In2AlNSb2 (P3m1), at 4 GPa; r2SCAN-L; atomic volume 24.5 A^3/atom
Cu2SnTe3 (Imm2, orthorhombic), at 4.5 gigapascals; r²SCAN; lattice parameter a 4.258 Å; b 12.68 Å; cell parameter along the c axis 5.930 Å; mass density 6.522 g/cm³; mean distance to the closest neighbouring atom 2.544 Å; d_min(Te–first shell) 2.504 Å [measured: Cu2SnTe3 (Imm2): a = 4.274, b = 12.833 Å (powder XRD, on the paper's own axes); Cu2SnTe3 (cubic, F-43m) at ambient pressure: density 6.29 g/cm³ (calculated from X-ray cell)]
Sc2TiGaC (P4/mmm, tetragonal); LDA (VWN); calculated energy band gap 0.00 eV
VWIr2 (Cmmm, orthorhombic); HISS+SOC; near-Fermi-level density of states (DOS, window half-width ≈ 0.2 eV) 0.504 states/eV per atom; average vF 6.054 10⁵ m/s